Simulation summary

RbAu2Tl2 (No. 12)
functional: r2SCAN meta-GGA
bare Drude plasma energy: 3.79 eV
minimum Drude plasma frequency over polarization directions: 2.90 eV
position of the lowest plasmon resonance: 6.76 eV
plasmonic figure of merit −ε′/ε″ at 633 nm: 0.29
solar energy absorption of an opaque layer: 45 %
visible light transmittance of a 10 nm film: 36 %

Sc3Ru3Sn2Si (No. 189)
functional: r2SCAN meta-GGA
n(Sc 3d) per atom summed over filled states: 1.9
mean energy of the filled scandium 3d states measured from the Fermi level: -2.32 eV
n(Ru 4d) per atom summed over filled states: 7.5
mean energy of the filled ruthenium 4d states measured from the Fermi level: -2.49 eV
n(Sn 5s) per atom summed over filled states: 1.3
mean energy of the filled tin 5s states measured from the Fermi level: -8.19 eV

Sc2IrAg (Fm-3m)
functional: r2SCAN meta-GGA
average Bader charge of Sc: 1.60 e
average Bader charge of Ir: -2.24 e
average Bader charge of Ag: -0.95 e

TlSr(CO3)2 (No. 15)
functional: r2SCAN meta-GGA
free-carrier plasma frequency: 1.32 eV
Fermi velocity vF (rms): 2.89 ×10⁵ m/s
ρ0 × λ: 85.0 ×10⁻¹⁶ Ω m²
ωp,min: 0.87 eV
highest plasma frequency ωp in any direction: 1.85 eV
electrical resistivity times electron mean free path (ρ·λ) for transport along the best axis: 49.1 ×10⁻¹⁶ Ω m²

Cs4U3Mo3O20 (No. 1)
functional: r²SCAN shifted to the HSE06 gap+SOC
n(589 nm) at 23° from c: 1.88
589 nm refractive index along an indicatrix axis inclined at 24° to b: 1.89
n (λ = 589 nm, E at 27° to a): 1.92

Cu4MnS4 (No. 121)
functional: r2SCAN meta-GGA
μ_Mn: 3.44 μB
μ_S: -0.06 μB

Hf2CoIn (No. 12)
functional: r2SCAN meta-GGA
imaginary part of the dielectric constant due to interband transitions at 3 eV: 15
imaginary part of the dielectric constant due to interband transitions at 5 eV: 11

C33H20 (I-4)
functional: r²SCAN+rVV10
energy offset between the first and second valence bands: 0.00 eV

Ca2Ta2O6F (No. 227)
functional: r2SCAN meta-GGA
n(Ta 5d) per atom summed over filled states: 2.4
mean energy of the filled tantalum 5d states measured from the Fermi level: -7.12 eV
n(O 2p) per atom summed over filled states: 5.0
mean energy of the filled oxygen 2p states measured from the Fermi level: -6.32 eV
n(F 2p) per atom summed over filled states: 5.8
mean energy of the filled fluorine 2p states measured from the Fermi level: -9.02 eV

CaRu4B4 (No. 137)
functional: r2SCAN meta-GGA
free-carrier plasma frequency: 3.35 eV
Fermi velocity vF (rms): 2.45 ×10⁵ m/s
ρ0 × λ: 11.5 ×10⁻¹⁶ Ω m²
ωp,min: 2.98 eV
highest plasma frequency ωp in any direction: 3.51 eV
electrical resistivity times electron mean free path (ρ·λ) for transport along the best axis: 10.5 ×10⁻¹⁶ Ω m²

AmI2 (americium(II) iodide) (No. 14)
functional: r²SCAN+rVV10
volume: 39 Å^3/atom
lab value: volume = 41.68 Å³/atom (diffraction)

LaSc2NiRh2Sn3 (No. 38)
functional: r2SCAN meta-GGA
average imaginary part of the interband relative permittivity (800–2500 nm): 26